DFT results

[GFN1-xTB (tight binding)] Ga2Al2As3Sb (C2), -3% biaxial strain in the (001) plane: softest optical mode frequency at q = 0 (negative if unstable) = 34.34 cm⁻¹
[HSE] PdAu4Sn (C2/m), +1.5% (010) biaxial strain: cell volume per atom = 17.9 Å³ per atom
[WC] Co2Zn2Si (P-3m1): formation enthalpy = -0.22 eV/atom
[r2SCAN+rVV10] iron monoaluminide (Imma), +1% (001) biaxial strain: mean density of states in a window of roughly ±0.2 eV centred on E_F = 0.535 states/eV per atom, mean carrier speed at the Fermi energy = 4.080 10⁵ m/s, near-E_F spin polarization = -51.21 %, max. atomic spin moment m_s = 2.438 μ_B, E(ε) − E(0) = 2.268 meV atom⁻¹, average in-plane normal stress (+ tensile, − compressive) = 2.849 GPa; vs experimental value: unstrained FeAl (Pm-3m): ordered moment = 0 μB (for Fe)
[r2SCAN+SOC] Y2AlInI8 (P-1) (remark: doubtful): conduction-band effective mass = 0.92 m₀
[PET-OMAD-S (machine-learned potential)] LuLiSSe (R-3m): formation enthalpy = -1.54 eV/atom
[r²SCAN] Ag2InGaS4 (I-42m): crystal density = 4.777 g/cm^3, average nearest-neighbor distance = 2.383 Å, a-axis lattice constant = 5.500 Å, unit-cell parameter c = 12.15 Å, average S-site bond length (4 nearest neighbors) = 2.471 Å
[LDA] HfTiTe6 (Pm) (remark: doubtful: it includes the strain energy of another functional's geometry): formation enthalpy = -0.56 eV/atom
[PET-OMAD-S+D3(BJ) (machine-learned potential)] MgZn3S2Te2 (R3m) (remark: without LO-TO splitting): highest optical phonon frequency at Γ = 342 cm⁻¹
[GGA-PBEsol] YCuAl (P-62m): formation enthalpy = -0.47 eV/atom
[DD-RSH-CAM] NaAgSe (Cmme): calculated E_g^dir = 3.971 eV
[MACE-MPA-0 (machine-learned potential)] In3AlN3Sb (R3m): cell volume per atom = 19.9 Å³ per atom
[r²SCAN] In5As3Sb2 (Imm2): formation enthalpy = -0.32 eV/atom
[PET-OMAD-S (machine-learned potential)] LaTeI (P4/nmm): cell volume per atom = 34.1 Å³ per atom
[PET-OMat-S (machine-learned potential)] Ga3AlSb4 (Amm2): cell volume per atom = 30.1 Å³ per atom
[HSE] Zr6WPt (I4/mmm), uniaxial [110] strain of -2.4%, laterally clamped (remark: without LO-TO splitting): highest optical phonon frequency at Γ = 213 cm⁻¹
[r²SCAN] BaCaSn2Te4 (P2/m): formation enthalpy = -1.07 eV/atom
[SevenNet-l3i5 (machine-learned potential)] YCoSi (P4/nmm): cell volume per atom = 17.6 Å³ per atom
[r²SCAN] Al4NPAs2 (P-42m), -2% (001) biaxial strain (remark: without LO-TO splitting): highest optical phonon frequency at Γ = 526 cm⁻¹
[r²SCAN] Mg2CdHgTe4 (I-4): formation enthalpy = -0.71 eV/atom
[HISS] In3GaSe4 (Cmcm): calculated band-gap energy = 1.01 eV
[AM05] CaMgAl (Imma): cell volume per atom = 24.0 Å³ per atom
[GFN1-xTB (tight binding)] In2GaAlP4 (Cm), -3.6% (100) biaxial strain: E(ε) − E(0) = 28.05 meV atom⁻¹, average in-plane normal stress (+ tensile, − compressive) = -5.458 GPa
[HSE06+BSE] Rb2In2SiGe3O12 (P1): BSE refractive index at 589 nm = 1.891
[CAM-B3LYP] potassium hexafluoroaurate(V) (R-3m): softest optical mode frequency at q = 0 (negative if unstable) = -34.68 cm⁻¹
[r²SCAN] In4GaBAs6 (C222): cell volume per atom = 24.6 Å³ per atom
[r²SCAN] Rb2NaInF6 (I4/m), +2.4% (110) biaxial strain (remark: doubtful): E(ε) − E(0) = 5.099 meV atom⁻¹, average in-plane normal stress (+ tensile, − compressive) = 1.964 GPa
[GGA-PBEsol] BaSn2Ge2 (I4/mmm): a-axis lattice constant = 4.906 Å, unit-cell parameter c = 11.47 Å, crystal density = 6.253 g/cm^3, average nearest-neighbor distance = 2.964 Å
[r2SCAN+D3(BJ)] ZnY2O4 (Fd-3m): cell volume per atom = 14.1 Å³ per atom
[HSE] Hf2Zr3TiN6 (P-62m): calculated band-gap energy = 0.00 eV
[RS-DDH] Mg2SeCl2 (P-3m1): calculated band-gap energy = 4.76 eV
[PET-MAD-S 1.6 (machine-learned potential)] HgSnZn2Te4 (C2/m): Hill shear modulus = 21.73 GPa, polycrystalline Young's modulus (Hill) = 56.54 GPa, isotropic Poisson ratio (VRH) = 0.301, speed of sound (longitudinal, polycrystalline) = 3.196 km s⁻¹, isotropic aggregate V_S = 1.706 km s⁻¹, θ_D from elastic constants = 189.8 K